Calculations on TaMoSi [Fmmm, orthorhombic] with HSE06 yield a density of states within about 0.2 eV of the Fermi level of 0.602 states/eV per atom. With AM05, we obtain for Ta<sub>2</sub>WVP<sub>4</sub> [P-6m2, hexagonal] (remark: doubtful: it includes the strain energy of another functional's geometry) a formation energy of -0.85 eV/atom. Calculations on Rb<sub>3</sub>YBr<sub>6</sub> [R-3, rhombohedral] with HSE03 yield a computed band gap of 5.36 eV. With PBEsol, we obtain for Mg<sub>2</sub>AlSn [I4/mmm, tetragonal] a bulk modulus of 51 GPa. With r²SCAN, we obtain for Ru<sub>3</sub>RhAl<sub>4</sub> [Pmmm, orthorhombic] a formation energy of -0.85 eV/atom. With PBEsol, we obtain for In2Al3N5 [R-3m] (-1% uniaxial strain along [11-20]) an energy relative to the unstrained cell of 1.213 meV/atom and a uniaxial stress, positive in tension of -3.773 GPa. Calculations on CsRb<sub>2</sub>MgCl<sub>5</sub> [Immm, orthorhombic] (on the lattice of CsRb2MgBr5) with LDA yield a computed band gap of 3.93 eV. Calculations on GaAl3N4 [P-4m2] (-3.6% biaxial strain in the (001) plane) with PBEsol yield an energy relative to the unstrained cell of 25.75 meV/atom and a mean in-plane stress, positive in tension of -11.22 GPa. Calculations on VW [Fd-3m, cubic] with optPBE-vdW yield a lowest optical phonon at the zone centre (negative if imaginary) of 184.4 cm⁻¹. With LAK, we obtain for Pb<sub>6</sub>SiO<sub>8</sub> [F-43m, cubic] a median energy of the optical transitions of 5.812 eV. Calculations on Cd<sub>2</sub>HgZn<sub>2</sub>S<sub>5</sub> [R3m, rhombohedral] with PET-OMAD-S+D3(BJ) (machine-learned potential) yield a formation energy of -0.63 eV/atom. With LDA, we obtain for CsK2InCl6 [R3] (-1% biaxial strain in the (0001) plane) an energy relative to the unstrained cell of 0.562 meV/atom and a mean in-plane stress, positive in tension of -0.292 GPa. With PBEsol, we obtain for Pb<sub>5</sub>SSe<sub>2</sub>Te<sub>2</sub> [R3m, rhombohedral] an electron effective mass of 0.12 m_e. With rev-vdW-DF2, we obtain for In3AlP2N2 [Cmm2] (remark: doubtful: it includes the strain energy of another functional's geometry) a formation energy of -0.18 eV/atom. Calculations on Ba<sub>2</sub>AgCu<sub>2</sub> [R-3m, rhombohedral] with HSE06 yield a formation energy of -0.05 eV/atom. With PBEsol, we obtain for LiZnPO4 [I-4] (+0.5% uniaxial strain along [100]) a volume of 11.9 Å³/atom. In the lab, unstrained LiZnPO4 (Cc) shows a volume of 11.97 Å³/atom (diffraction). Calculations on HfGeO<sub>4</sub> [C222<sub>1</sub>, orthorhombic] with MGGAC (remark: doubtful) yield a hole mass (harmonic mean over directions) of 2.735 m_e. Calculations on MnP-type NiSi [Pnma] (+4.5% biaxial strain in the (001) plane, other dimensions held) with PBEsol yield a resistivity at 300 K of 11.2 μΩ cm. Experiment gives unstrained NiSi (Pnma) a resistivity of 14 μΩ cm. Calculations on Sn<sub>2</sub>PbGe<sub>3</sub>Te<sub>6</sub> [P1, triclinic] with SevenNet-l3i5 (machine-learned potential) yield a transverse speed of sound in a polycrystal of 1.318 km/s and an elastic Debye temperature of 139.9 K. With r²SCAN, we obtain for CdZnGeSe4 [I-4] (+2.4% uniaxial strain along [100]) a lattice constant c of 11.70 Å, a density of 5.205 g/cm³, a mean distance to the nearest neighbour of 2.438 Å, a shortest distance from Se to its first shell of neighbours of 2.383 Å, a longest distance from Se to its first shell of neighbours of 2.645 Å and a mean transverse strain of -0.954 %. Calculations on HP-Bi<sub>2</sub>O<sub>3</sub> (+1.6% biaxial strain in the (10-10) plane, other dimensions held) with HSE06 yield a computed smallest direct gap of 2.784 eV, an energy relative to the unstrained cell of 1.783 meV/atom and a mean in-plane stress, positive in tension of 1.057 GPa. In the lab, unstrained Bi2O3 (β, tetragonal, P-421c) shows a band gap of 2.58 eV. With HSE06, we obtain for Ta<sub>4</sub>ZrTi<sub>3</sub>Si<sub>4</sub> [C2/m, monoclinic] a computed band gap of 0.00 eV. With LDA, we obtain for Ba<sub>2</sub>CdO<sub>3</sub> [Immm, orthorhombic] a computed smallest direct gap of 1.661 eV. With PBEsol+D3(BJ), we obtain for Hg5Se2Te3 [R3m] a computed band gap of 0.00 eV. With HSE06, we obtain for AgIn [P4/nmm, tetragonal] a computed band gap of 0.00 eV. Calculations on epsilon-Ti2N [P42/mnm] (-3% biaxial strain in the (110) plane, other dimensions held) with MACE-MPA-0 (machine-learned potential) yield a lowest optical phonon at the zone centre (negative if imaginary) of 83.42 cm⁻¹. Calculations on InAl<sub>4</sub>P<sub>3</sub>As<sub>2</sub> [R3m, rhombohedral] (at 3 GPa) with GFN1-xTB (tight binding) yield a volume of 21.6 Å³/atom. With PBEsol, we obtain for Mg<sub>4</sub>ZnO<sub>5</sub> [R-3m, rhombohedral] (at 6 GPa) a computed smallest direct gap of 3.619 eV. Calculations on Ti<sub>4</sub>Cu [I4/m, tetragonal] with PBEsol (remark: without LO-TO splitting) yield a highest zone-center phonon of 252 cm-1. Calculations on AlTe [Fm-3m] (+1.5% uniaxial strain along [001]) with PBEsol yield a lowest optical phonon at the zone centre (negative if imaginary) of 115.5 cm⁻¹. With PBEsol, we obtain for Ba<sub>3</sub>MgO [Pm-3m, cubic] a density of states within about 0.2 eV of the Fermi level of 1.016 states/eV per atom, a shear modulus (Hill average) of 12.90 GPa, a Young's modulus (Hill average) of 33.79 GPa, an elastic constant C11 of 38.46 GPa, an elastic constant C12 of 25.13 GPa and an elastic constant C44 of 20.04 GPa. With PBEsol, we obtain for KGaS<sub>2</sub> [I4/mcm, tetragonal] a mean electronic relative permittivity of 4.872, a long-wavelength refractive index (mean over directions) of 2.207 and a birefringence (extraordinary less ordinary index) of 0.294.